Compound; Symmetry; System; Theory; Remark; Result; measured
BaSi2; P4332; -; evGW@r2SCAN; doubtful; calculated Eg^dir 0.330 eV; BaSi2 (Pnma): smallest direct gap 1.39 eV (film, 500 nm, 295 K, direct absorption edge from photocurrent spectrum)
trigonal LaBiCu2O4; #164; in the unit cell of LaYCu2O4; GAM; -; calculated Eg^dir 1.893 eV; -
monoclinic Sr2BiSbO4BrCl; #6; -; rev-vdW-DF2; -; calculated Eg^dir 3.685 eV; -
cubic TaIrCuIn; #216; -; PET-OMat-S (machine-learned potential); -; B0 190 GPa; -
trigonal WVSTe3; #156; -; DFT-LDA; -; density of states within about 0.4 eV of the Fermi energy 0.488 states/eV per atom; -
rhombohedral ordered Mg0.2Zn0.8Se0.8Te0.2; #160; in the unit cell of CdZn4Se4Te; r2SCAN meta-GGA; -; conduction-band effective mass 0.13 m0; -
orthorhombic HfNb3Mo2Ge4; #38; -; PET-OMat-S (machine-learned potential); without LO-TO splitting; highest phonon wavenumber at q = 0 (without LO–TO splitting) 281 1/cm; -
monoclinic Cr3WTi2C6; #12; [010] axis strained uniaxially by -1.5%; PBEsol+DMFT; -; calculated bandgap 0.00 eV; -
TaCo6Ge5; Cmmm; -; r2SCAN meta-GGA; -; E_form -0.02 eV per atom; -
orthorhombic LuScMn4C4; #22; (001)-plane biaxial strain: +3.6%, cell clamped out of plane; PET-MAD-S 1.6 (machine-learned potential); -; "strain-induced change in total energy 36.56 meV per atom; mean in-plane stress σ∥ (positive = tensile) 14.15 GPa"; -
Nb3Ru4Ti; I4/mmm; -; AM05; -; density of states within about 0.2 eV of the Fermi energy 0.907 states/eV per atom; -
cubic TiMnRuAl; #216; noncoplanar tetrahedral spin state; BLYP; -; net spin moment 0.00 Bohr magnetons per atom; -
orthorhombic POCl3; #31; external pressure of 4.5 GPa; HSE06+D3; -; "unit cell dimension a 8.861 Å; cell parameter along the b axis 5.548 Å; c-axis length 4.403 Å; ρ 2.352 g/cm3; average nearest-neighbor distance 1.757 Å; minimum first-shell distance around P 1.451 Å"; -
In2SnF6; Fm-3m; -; PET-MAD-S 1.6 (machine-learned potential); -; lowest zone-center optical phonon frequency (negative if imaginary) -36.98 1/cm; -
orthorhombic Ta2TiVO8; #65; -; r2SCAN meta-GGA; -; "density of states within about 0.4 eV of the Fermi energy 0.352 states/eV per atom; near-EF spin polarization 72.89 %; max. atomic spin moment ms 2.050 μ_B"; -
tetragonal Au4CuBi4; #121; external pressure of 2 GPa; HSE06 hybrid DFT; -; atomic volume 23.6 Å³/atom; -
Fe6BGe2; P-62m; -; HSE06 hybrid DFT; doubtful; atomic volume 12.0 Å³/atom; -
C23H12F3NO6Se4; P-1; -; rVV10; -; "ρ 2.257 g/cm3; average nearest-neighbor distance 1.279 Å; unit cell dimension a 8.047 Å; cell parameter along the b axis 8.124 Å; c-axis length 18.28 Å; mean distance between the selenium site and the 2 closest atoms 1.922 Å"; -
orthorhombic ordered Mg0.5Cd0.5Se; #38; biaxially strained by +0.5% in the (100) plane; SOGGA; -; calculated bandgap 1.42 eV; -
tetragonal Rh4AuIn3; #123; -; r2SCAN+rVV10; doubtful: it includes the strain energy of another functional's geometry; E_form -0.37 eV per atom; -
orthorhombic niobium disilicide; #63; -; r2SCAN+rVV10; -; atomic volume 14.9 Å³/atom; NbSi2 (P6222): volume 14.60 Å³/atom (diffraction)
monoclinic Ge6Se5Te; #12; [010] axis strained uniaxially by -1%; BEEF-vdW; -; atomic volume 25.2 Å³/atom; -
trigonal Ba2PbTe3; #164; -; PBE0-1/3; -; calculated bandgap 3.32 eV; -
hexagonal Sr2PdLiAs2; #187; -; PET-MAD-S 1.6 (machine-learned potential); -; lowest zone-center optical phonon frequency (negative if imaginary) 75.30 1/cm; -
orthorhombic NiPtSn8; #21; -; HSE06 hybrid DFT; -; calculated bandgap 0.00 eV; -
tetragonal VCrIr6; #123; -; r2SCAN meta-GGA; -; "density of states within about 0.2 eV of the Fermi energy 0.676 states/eV per atom; near-EF spin polarization 39.30 %; max. atomic spin moment ms 2.498 μ_B"; -
monoclinic Ca2NbN3; #15; -; r2SCAN meta-GGA; -; "ρ 3.782 g/cm3; average nearest-neighbor distance 2.074 Å; unit cell dimension a 5.911 Å; cell parameter along the b axis 10.65 Å; c-axis length 12.03 Å; lattice angle β of the conventional cell 94.11 deg"; -
tetragonal W3Si4; #139; -; rev-vdW-DF2; doubtful: it includes the strain energy of another functional's geometry; E_form -0.28 eV per atom; -
Co2Ni3; C2/m; -; PBEsol+SOC; -; "density of states within about 0.2 eV of the Fermi energy 1.162 states/eV per atom; max. atomic spin moment ms 1.657 μ_B; largest orbital moment magnitude on any atom 0.070 μ_B"; -
NbMoC2; P-6m2; -; HSEsol; -; lowest zone-center optical phonon frequency (negative if imaginary) 187.4 1/cm; -
cubic CoPtPdCu; #216; -; TASK; -; net spin moment 0.69 Bohr magnetons per atom; -
monoclinic ordered SrMg0.5Cd1.5SbBi; #8; -; HSE06 hybrid DFT; -; "unit cell dimension a 17.90 Å; cell parameter along the b axis 4.796 Å; c-axis length 8.286 Å; ρ 6.309 g/cm3; average nearest-neighbor distance 3.013 Å; lattice angle β of the conventional cell 117.5 deg"; -